{"compound": "LuF3 (lutetium fluoride)", "space_group": "P-3m1", "system": "at 8 GPa", "method": "DFT-PBEsol", "density [g/cm³]": 7.836, "change in volume [%]": -6.876, "expt.": "LuF3 (Pnma) at ambient pressure: density = 8.3 g/cm³"}
{"compound": "BrMn2P", "space_group": "R-3m", "method": "SevenNet-0 (machine-learned potential)", "remark": "not the ground state", "formation energy [eV per atom]": -0.26}
{"compound": "AlGaInP3", "space_group": "P3m1", "system": "ε_biax = +1% in the (0001) plane", "method": "GW (G0W0 from LDA)", "calculated band gap [eV]": 1.76}
{"compound": "N2TaW", "space_group": "Pmm2", "method": "vdW-DF2", "volume [Å³ per atom]": 11.3}
{"compound": "SnO2 (tin dioxide)", "space_group": "I-42d", "method": "DFT-HSE06", "calculated band gap [eV]": 3.92, "expt.": "SnO2 (tetragonal): band gap = 3.6 eV (bulk value)"}
{"compound": "Ag7AuIn4", "space_group": "P-6m2", "system": "at 8 GPa", "method": "DFT-PBEsol", "density of states within about 0.4 eV of the Fermi level [states/eV per atom]": 0.219}
{"compound": "Al2Se4Sr", "space_group": "Cccm", "system": "at the lattice parameters of SrGa2Se4", "method": "DFT-r2SCAN", "remark": "doubtful", "hole mass (harmonic mean over directions) [m_e]": 0.733}
{"compound": "ordered Cd0.5Zn0.5Br2", "system": "nanosheet", "method": "HSEsol", "ionization energy [eV]": 7.90}
{"compound": "rock salt silver chloride", "space_group": "Fm-3m", "system": "ε_biax = +2.4% in the (111) plane", "method": "MACE-MPA-0 (machine-learned potential)", "remark": "without LO-TO splitting", "highest zone-center phonon [cm⁻¹]": 86, "expt.": "unstrained AgCl (Fm-3m): highest zone-centre phonon = 105 cm⁻¹ (290 K, far-infrared reflection)"}
{"compound": "BaI3K", "space_group": "R-3", "method": "WC", "calculated smallest direct gap [eV]": 4.404}
{"compound": "YSc3Al2N6", "space_group": "Cm", "method": "PET-MAD-S 1.6 (machine-learned potential)", "remark": "without LO-TO splitting", "highest zone-center phonon [cm⁻¹]": 761}
{"compound": "ordered Sc0.5Al0.5N", "space_group": "R3m", "method": "DFT-PBE", "density [g/cm³]": 3.281, "mean distance to the nearest neighbour [Å]": 1.961, "lattice constant a [Å]": 3.277, "lattice constant c [Å]": 16.32, "mean distance from the Sc site to its 4 nearest neighbours [Å]": 2.075}
{"compound": "CCo3EuFe", "space_group": "P6/mmm", "method": "PBE+U", "volume [Å³ per atom]": 12.7}
{"compound": "Al2O6SnSr", "space_group": "I-42m", "method": "DFT-r2SCAN", "density [g/cm³]": 5.733, "mean distance to the nearest neighbour [Å]": 1.980, "lattice constant a [Å]": 5.286, "lattice constant c [Å]": 7.387, "mean distance from the Sn site to its 4 nearest neighbours [Å]": 2.092}
{"compound": "S2Se2VW", "space_group": "P3m1", "system": "(0001)-plane biaxial strain: +2.4%, cell clamped out of plane", "method": "DFT (LDA)", "magnetic moment [μB per atom]": 0.09}
{"compound": "CrSe2V", "space_group": "C2/m", "system": "ε_biax = +1% in the (001) plane", "method": "DFT-PBE", "volume [Å³ per atom]": 18.3}
{"compound": "LiPtCdGa", "space_group": "F-43m", "method": "DFT-PBEsol", "lowest optical phonon at the zone centre (negative if imaginary) [cm⁻¹]": 125.5}
{"compound": "ordered K0.5Na0.5LiSe", "space_group": "P4mm", "system": "(001)-plane biaxial strain: +2%, cell clamped out of plane", "method": "GW (G0W0 from PBE)", "calculated smallest direct gap [eV]": 3.520}
{"compound": "Sr", "space_group": "Im-3m", "method": "SevenNet-l3i5 (machine-learned potential)", "volume [Å³ per atom]": 51.6, "expt.": "Sr (Fm-3m): volume = 56.32 Å³/atom (diffraction)"}
{"compound": "AgInTe2", "space_group": "P-42_1m", "method": "LAK", "remark": "doubtful: it includes the strain energy of another functional's geometry", "formation energy [eV per atom]": -0.20, "expt.": "AgInTe2 (I-42d): formation enthalpy = -115.1 kJ/mol (powder, 298 K, solid-state EMF at 420-489 K)"}
{"compound": "CuI", "space_group": "Fm-3m", "method": "PBE+D2", "formation energy [eV per atom]": -0.14, "expt.": "CuI (F-43m): formation enthalpy = -0.351 eV/atom (298.15 K)"}
{"compound": "Zn3SSeTe", "space_group": "P3m1", "method": "MACE-MPA-0 (machine-learned potential)", "formation energy [eV per atom]": -0.63}
{"compound": "CuAu-ordered Ga0.5Al0.5N", "system": "(001)-plane biaxial strain: +2%, cell clamped out of plane", "method": "MACE-MPA-0+D3(BJ) (machine-learned potential)", "lowest optical phonon at the zone centre (negative if imaginary) [cm⁻¹]": 247.1}
{"compound": "C2N3V3Zr2", "space_group": "I4mm", "method": "DFT-PBE", "formation energy [eV per atom]": -0.91}
{"compound": "rhombohedral YOF", "space_group": "R-3m", "system": "-2.4% biaxial strain in the (0001) plane", "method": "DFT-PBEsol", "calculated smallest direct gap [eV]": 5.148, "expt.": "unstrained YOF (R-3m): band gap = 7.2 eV (powder)"}
{"compound": "BeGa2O4", "space_group": "P21/m", "system": "+1.2% biaxial strain in the (001) plane", "method": "PET-OMat-S+D3(BJ) (machine-learned potential)", "volume [Å³ per atom]": 11.6}
{"compound": "Ge2MoSi2V", "space_group": "F222", "method": "DFT-r2SCAN", "density [g/cm³]": 6.884, "mean distance to the nearest neighbour [Å]": 2.514, "lattice constant a [Å]": 4.673, "lattice constant b [Å]": 8.439, "lattice constant c [Å]": 8.522, "mean distance from the V site to its 14 nearest neighbours [Å]": 2.826}
{"compound": "C3Ge5", "space_group": "P-43m", "system": "at the lattice parameters of Si5C3", "method": "PET-MAD-S 1.6 (machine-learned potential)", "remark": "without LO-TO splitting", "highest zone-center phonon [cm⁻¹]": 744}
{"compound": "TiOF", "space_group": "R-3m", "system": "+1% biaxial strain in the (0001) plane", "method": "SCAN", "magnetic moment [μB per atom]": 0.33}
{"compound": "Li2NaO3", "space_group": "Amm2", "method": "HSE06@PBE", "calculated smallest direct gap [eV]": 4.776}
{"compound": "BaAl2ZrSe6", "space_group": "I-42m", "method": "SevenNet-l3i5 (machine-learned potential)", "lowest optical phonon at the zone centre (negative if imaginary) [cm⁻¹]": -152.4}
{"compound": "CaClMoSe2", "space_group": "I-4m2", "method": "DFT (LDA)", "density [g/cm³]": 4.376, "mean distance to the nearest neighbour [Å]": 2.518, "lattice constant a [Å]": 3.870, "lattice constant c [Å]": 16.69, "mean distance from the Se site to its 2 nearest neighbours [Å]": 2.371}